DFT results

crystal & symmetry & system & measured & method & remark & result \\
\hline
Hg6S2Te3Se & P1 & - & - & r²SCAN+D3(BJ)-ATM & - & ΔE_f -0.2 eV atom⁻¹ \\
GeSi2N4 & Fd-3m & - & - & DD-r²SCANH & - & theoretical electronic band gap 5.2 eV \\
chalcostibite copper antimony disulphide & Pnma, orthorhombic & under uniaxial strain of -0.5% in the [001] direction & unstrained CuSbS2 (Pnma): volume = 20.70 Å³/atom (diffraction) & r²SCAN & - & cell volume per atom 21 A^3/atom \\
SnTi2ZrS8 & P2/m, monoclinic & +0.75% biaxial strain parallel to (001) & - & GFN1-xTB (tight binding) & doubtful: it relaxed to a cell whose proportions differ from the given one's by over 8% & DOS within ~0.4 eV of E_F 0.933 states/eV per atom; strain energy per atom 0.840 meV atom⁻¹; mean in-plane normal stress in the tension-positive convention 0.886 GPa \\
CoSnPb & Ima2 & - & - & SCAN+rVV10 & - & DOS within ~0.4 eV of E_F 0.624 states/eV per atom \\
LiSiNO & R3m, rhombohedral & - & - & TASK & doubtful & hole effective mass (harmonic mean over directions) 2.050 m0 \\
rock-salt baria & Fm-3m, cubic & at p = 1 GPa & - & LC-ωPBE & - & cell volume per atom 21 A^3/atom \\
AlInCdSe3Te & P1, triclinic & - & - & HSE & - & theoretical smallest valence-to-conduction band gap at the same k-point 2.129 eV \\
hexagonal WSi2 & P6222 & +1.6% uniaxial strain along [11-20], other dimensions held & - & GGA-PBEsol & - & lowest zone-center optical phonon frequency (negative if imaginary) 150.1 cm^-1 \\
L12 Ru3Nb & Pm-3m, cubic & -0.8% biaxial strain parallel to (111) & - & PET-OMat-S (machine-learned potential) & - & lowest zone-center optical phonon frequency (negative if imaginary) 116.5 cm^-1 \\
KScSeTe & R3m & - & - & MACE-MPA-0 (machine-learned potential) & - & ΔE_f -1.4 eV atom⁻¹ \\
Sc3VP4 & P3m1 & - & - & HSE & - & second-order elastic constant C33 232.6 GPa; second-order elastic constant C44 99.10 GPa; VRH Poisson's ratio 0.219; aggregate compressional wave velocity V_P 7.746 km/s; transverse sound velocity v_t of the polycrystalline aggregate 4.645 km/s; θ_D^el 591.0 K \\
IrCa2H5 & I4mm, tetragonal & - & - & PBEsol+SOC & - & theoretical electronic band gap 0.7 eV \\
MgZn3Te4 & P-43m & -3% biaxial strain in the (110) plane & - & MACE-MPA-0+D3(BJ) (machine-learned potential) & - & cell volume per atom 29 A^3/atom \\
Pt5Mn & Cmmm, orthorhombic & -1% biaxial strain parallel to (010) & - & HSE & - & cell volume per atom 15 A^3/atom \\
Al3Ga2InP6 & P3m1, trigonal & - & - & r²SCAN & - & lowest zone-center optical phonon frequency (negative if imaginary) 45.02 cm^-1; direction-averaged optical dielectric constant 8.293; orientationally averaged refractive index in the long-wavelength limit 2.880 \\